r2SCAN run on InGaN2 (space group P3m1), at 6 GPa finished: theoretical band gap E_g = 0.79 eV [experimental value: In0.5Ga0.5N (alloy, wurtzite, P63mc): band gap = 1.75 eV (film, 295 K, optical absorption)]
M06-SX run on orthorhombic Al2 S2 Se1 (space group Imm2), lattice parameters set to Ga2S2Se values finished: theoretical band gap E_g = 2.39 eV